First-principles data

When TaCp(CO)4 adsorbed on Al-terminated Al3Ta(110) is calculated with detailed balance with unit sticking on optB88-vdW//rev-vdW-DF2 (remark: the same calculation in rev-vdW-DF2 missed its lab check on binding energies), the log10(k_d/s⁻¹) for desorption at 200 °C is 9.3, the log10(k_d/s⁻¹) for desorption at 300 °C is 10.9 and the log10(k_d/s⁻¹) for desorption at 400 °C is 12.0.
When a C atom (bonded to H and 2 C, and to In of the surface) of intact adsorbed MgCp2 on a-InGaZnO4 (6.9 OH/nm²) (areal coverage of 0.86 per square nanometer) is calculated with PBEsol ΔSCF on r2SCAN+rVV10 geometries (remark: its lab check passed, but had no case like this; one small patch, and a learned potential made the glass; the surface is metastable, as it has a lower form; partly dissociated, with a bond stretched by over 18%; a bond of the surface opens), the BE(C 1s) relative to E_vac of the surface prior to adsorption (single-line experimental calibration) is 289.09 eV.
We ran HSE06 on r2SCAN geometries on an O atom (bonded to 3 In; 3.86 Å from the defect) at interstitial H (charge +1; as a hydroxyl; nearest metals In at 2.7 Å, In at 2.7 Å, In at 2.8 Å, In at 3.2 Å and Ga at 3.4 Å) in amorphous mixed oxide of indium, gallium and zinc in the atomic proportions 2:1:1 (remark: such values missed their lab check; a learned potential made the glass) and found that its C_Q (e²qQ/h) of ¹⁷O is 4.38 MHz.
When F-substituted anatase TiO2(101), with 0.9 O/nm² of the initially bare surface replaced by 2 F per O (surface unit cell of 1.16 nm²) is calculated with r2SCAN+rVV10, the vacuum-level shift ΔE_vac from the unmodified surface, with the slab-interior potential as reference is 0.38 eV.
When the gas-phase reaction MoF3 → MoF2 + F is calculated with CCSD(T)//PBE0-D3(BJ), the bond-breaking enthalpy at 298 K is 521.4 kJ/mol.
When an anatase-phase TiO2/GeO2 superlattice with (001) interfaces (P-4m2 phase, 3/1 cation-layer periodicity, no external stress) is calculated with PBEsol (remark: not checked against measurements), the lowest non-acoustic phonon frequency at the gamma point (24-atom cell, LO-TO splitting omitted) is 67 cm-1 and the highest zone-centre optical phonon frequency in the 24-atom cell without LO-TO splitting is 825 cm-1.
When the gas-phase dissociative electron attachment e⁻ + AsH(tBu) → AsH⁻ + tBu is calculated with B2GP-PLYP-D3(BJ)//ωB97X-D3(BJ) (remark: not checked against measurements), the thermochemical onset at 0 K is 1.24 eV.
We ran CCSD(T)//ωB97X-D3(BJ) on the loss of OH from SnF(OH)2 to give SnF(OH) in the gas phase (remark: not checked against measurements) and found that its bond dissociation energy at 0 K is 1.66 eV.
We ran PBEsol on P segregant at the Ti-terminated Ru(0001)/TiN(111) coincidence interface (one solute per 1.01 nm² of interface, lattice-matched at 16:13 surface cells with a 13.9° twist, mismatch strain of 0.3% and 0.3% taken up by TiN) (remark: not checked against measurements; an idealized interface, with no sites tried inside the TiN) and found that its segregation energy at the most stable site, relative to a substitutional site in bulk Ru (negative = favorable segregation) is -1.34 eV.
We ran r2SCAN+rVV10//rev-vdW-DF2 on SiH3F* on Si-terminated Mo5Si3(110) (remark: the same calculation in rev-vdW-DF2 missed its lab check) and found that its energy of adsorption (negative = exothermic) is -1.41 eV and its formation energy referenced to gas-phase HF, SiH4 and H2 is -2.56 eV.
When magnesium at the Σ13 (510)[001] symmetric tilt boundary of body-centered cubic Mo (solute replacing Mo at 3.0 Å from the GB plane, coverage of 1 atom per 0.76 nm²) is calculated with r2SCAN (remark: this method missed its lab check), the impurity segregation energy with respect to the substitutional position in bulk Mo (negative = attractive) is 0.12 eV.
We ran r2SCAN + a Boltzmann size-effect model on SrNi3Ge2 (P63/mmc) (J ⟂ [1-100] within the (11-20) surface plane, single crystal, Fuchs-Sondheimer-type diffuse surfaces with p = 0) (remark: not checked against measurements; its bulk resistivity comes from a calculation that missed its lab check) and found that its thin-film resistivity at 295 K and 5 nm thickness is 384 μΩ-cm, its thin-film resistivity at 295 K and 10 nm thickness is 291 μΩ-cm and its thin-film resistivity at 295 K and 20 nm thickness is 240 μΩ-cm.
When the reaction SbO(g) → Sb(g) + O(g) is calculated with PBE0-D3(BJ)//ωB97X-D3(BJ) (remark: not checked against measurements), the bond dissociation energy at 0 K is 4.01 eV.
When LiIrIn2 (Fm-3m) is calculated with PBEsol, the length of lattice vector a is 6.446 Å. Experiment gives LiIrIn2 (Fm-3m) a = 6.464 Å (diffraction).
We ran rev-vdW-DF2 on r2SCAN+rVV10 geometries on the reaction P=O + NH3 → P(NH2)-OH of one molecule with one P=O bond in borophosphosilicate glass with three B and two P to 14 Si (modelled as Si28B6P4O75) (at one 1.45 Å bond picked as typical, with the attacked P bonded to O at 1.45, O at 1.56, O at 1.56 and O at 1.58 Å, and the double bond's O to 1 P) (remark: the same calculation in r2SCAN+rVV10 missed its lab check on reaction energies; the glass is a bond-switching model) and found that its energy of the product minus that of the free molecule plus the empty glass is 0.77 eV.
When the band of the antisymmetric deformation of CH3 bonded to Si (mixed with the antisymmetric deformation of CH3 bonded to Ru and Si; 2 modes per cell) at the reacting site before the step Cl* + SiMe3* → SiMe3Cl (earlier: SiMe3Cl dissociates at its bond to Cl) on clean Ru(0001) surface (1.0 nm² supercell) is calculated with PBEsol (remark: not checked against measurements), the integrated IR absorption intensity per cell, polarised along the surface normal is 0.2 km/mol.
When a W(Nb) center in ferroelectric LiNbO3 (R3c) is calculated with DD-RSH-CAM (remark: a charge may not be stable), the ZPL (h⁺ capture at q = 0) is 4.91 eV, the reorganization energy for hole capture by the q = 0 defect is 1.22 eV, the mean energy of the phonons coupled to hole capture by a centre of charge 0 is 89 meV, the S (Huang–Rhys, lower bound) for h⁺ capture at q = 0 is 13.6, the classical energy barrier for hole capture by multiphonon emission at charge 0 is 2.80 eV and the PL peak position for radiative hole capture by the 0 charge state is 3.69 eV.
When the monoclinic P21/c phase of ZrO2 with 6.25 cat.% Y, a compensating O-vacancy site fraction of 1.56% and an uncompensated one of 1.56% (relaxed lattice parameters and positions (zero stress), one Zr30Y2O62 SQS, no configurational averaging) is calculated with HSE06 on r2SCAN+rVV10 geometries (remark: not checked against measurements), the relative energy with respect to the ferroelectric Pca2_1 phase is -50.4 meV per formula unit.
When the reaction Ga* + 3 F* + 3 CH4(g) → Ga vacancy + Ga(CH3)3(g) + 3 HF(g) at a top Ga atom (originally bonded to 5 F) on amorphous GaF3 (1.39 nm² cell) is calculated with HSE06-D3(BJ)//r2SCAN+rVV10 (remark: r2SCAN+rVV10 missed its lab check on which materials etch; one site of one small amorphous model), the total reaction energy per atom removed is 5.47 eV.
We ran r2SCAN + spin-orbit coupling on Rh2MoO6 (P42/mnm) (r2SCAN structure) (remark: it has a gap, or nearly one, in some functional, so may be no metal) and found that its ballistic conductance per unit area across the (001) plane is 0.139 ×10¹⁵ S/m², its ballistic conductance per unit area across the (100) plane is 0.107 ×10¹⁵ S/m², its ballistic conductance per unit area across the (110) plane is 0.117 ×10¹⁵ S/m², its ballistic conductance per unit area across the (101) plane is 0.117 ×10¹⁵ S/m² and its ballistic conductance per unit area across the (111) plane is 0.120 ×10¹⁵ S/m².
When an O atom (neighbours In at 2.05 Å (which has 5 O), In at 2.09 Å (6 O), In at 2.25 Å (6 O), In at 2.47 Å (6 O)) in amorphous In-Ga oxide (In:Ga = 3:1) (defect-free, quenched sample 1, rearranged to a lower form, 1 eV broadening, energy scale calibrated to ZnO's measured peak) is calculated with LAK with a full core hole on r2SCAN geometries (remark: not checked against measurements; a learned potential made the glass), the O K-edge σ_abs at peak 1 of 3 is 0.83 Mb, the O K-edge XAS peak cross-section (peak 2 of 3) is 0.77 Mb and the O K-edge XANES peak cross-section (peak 3 of 3) is 0.66 Mb.
We ran r2SCAN+rVV10 on one Na atom on free-standing monolayer 1H-MoS2 with one S vacancy in the upper face, at 2% biaxial tension (where it lands from above) and found that its Bader effective charge of Na, positive for electron loss is 0.89 e, its Hirshfeld magnetic moment of Na is 0.01 μ_B, its total spin magnetic moment is 1 μ_B and its nearest-neighbor Na–Mo distance is 3.29 Å.
When antipolar orthorhombic (Pbca) HfO2 with Yb on 12.5% of the cation sites and compensating vacancies on 3.12% of the O sites (stress-free, one quasi-random Hf28Yb4O62 cell) is calculated with r2SCAN+rVV10, the cell volume normalised by the number of cation sites is 33.57 Å3.
We ran r2SCAN on the F(O)–N(i) center in monoclinic HfO2 (P21/c) (global-minimum configuration found for each charge state) (remark: the pair may not be bound; the supercell may bias an open shell's anisotropy; not checked against measurements) and found that its P_min (q = +3, E_F at VBM), lowest principal value of the elastic dipole tensor P_ij (P > 0 for expansion) is 1.7 eV, its second-largest principal value of the elastic dipole tensor P_ij at q = +3 with the Fermi level at the valence band edge (positive sign for expansion) is 11.1 eV and its largest principal value of the elastic dipole tensor in charge state +3 with the Fermi level at the VBM (positive for lattice expansion) is 15.0 eV.
When N in place of one Ta atom 3.7 Å below the N-terminated ε-TaN(10-11) surface (structural relaxation displaces nitrogen from the site) is calculated with r2SCAN+rVV10 on rescaled rev-vdW-DF2 geometries (remark: the same calculation in rev-vdW-DF2 missed its lab check on pure metals; metastable, as a structure with a displaced host atom lies over 1 eV lower), the N-on-Ta defect formation energy E_f (chemical potentials: gas-phase NH3 − 3/2 H2 for N, elemental solid for Ta) is 7.18 eV.
When In on Si's site next to interstitial Fe in diamond cubic Si (Fd-3m) (charge +1, spin 2, about Cs symmetry, nucleus: Fe with 9 Si at 2.41 to 2.85 Å and 1 In at 2.77 Å, part of the defect and with the most spin) is calculated with r2SCAN on HSE06 geometries, the N↑ − N↓ in the atom's Voronoi cell is 2.697 electrons.
We ran HSE06 on oxygen vacancy with incorporated fluorine near the interface between amorphous Al2O3 and the amorphous InGaZnO4 beneath it (d_int = 5.1 Å (in a-Al2O3, from interface #2)) (remark: one site in one model; not checked against measurements) and found that its energy released on binding a free F atom, with the defect in charge state +1 both before and after is 6.67 eV.
When a surface O atom (bonded to 2 Zn, and to Zn of the adsorbate; 0.2 Å above the adsorbate-free surface's top heavy atom) beside the adsorbed product of the step O-ZnEt* + H2O → O-Zn(OH)* + C2H6 (earlier: ZnEt2 binds at O-H and loses Et as C2H6) on hydroxyl-covered wurtzite-type ZnO(0001) bearing 5.6 bridge-bonded OH groups per square nanometer (areal coverage of 0.92 per square nanometer) is calculated with r2SCAN on r2SCAN+rVV10 geometries (remark: the slab has an unscreened polarization field; the product may have lower forms), the Q_Bader of O (ground state) is -1.21 e and the Bader charge of O with the core hole (hole charge included) is -0.77 e.
When Y-doped wurtzite AlN with Y on 16.7% of cation sites ((0001) film, in-plane biaxial strain 0%, a single quasi-random Al40Y8N48 configuration, best (lowest) unconstrained path found for reversing P in 48 f.u.) is calculated with r2SCAN+rVV10 (remark: not checked against measurements), the energy barrier for polarization reversal is 60.7 meV per formula unit.
We ran r2SCAN with HSE06 band edges on a Fe(Al) center in corundum (Al2O3) (remark: less sure for a partly filled d or f shell; the host's gap may be too narrow; this method missed its lab check) and found that its (+/2+) defect level above the top of the valence band is 1.19 eV, its (+/2+) defect level below the bottom of the conduction band is 6.92 eV, its (0/+) defect level above the top of the valence band is 1.88 eV, its donor ionization energy (0/+) is 6.23 eV, its acceptor ionization energy (-/0) is 4.58 eV and its (-/0) defect level below the bottom of the conduction band is 3.53 eV.
When the reactant complex of the gas-phase reaction Hf(CH3O)3Cp + Si(NH2)4 → Hf(NHSi(NH2)3)(CH3O)3 + CpH (singlet; second reactant: a molecular model of an amino group; surface modeled: silicon nitride) is calculated with PBE0-D3(BJ)//ωB97X-D3(BJ) (remark: not checked against measurements), the ΔH_298 with respect to the isolated reactants is -44.2 kJ/mol.
We ran DD-PBE0 on HSE06 geometries on the As(Si)–B(Si) center in alpha-quartz SiO2 (q = +1, S = 1/2, approximately C1 symmetry) (remark: HSE06, which gave the structure, may spread the hole too far) and found that its total arsenic spin population is 0.00 electrons, its total boron spin population is -0.02 electrons, its total oxygen spin population is 1.03 electrons and its total silicon spin population is -0.01 electrons.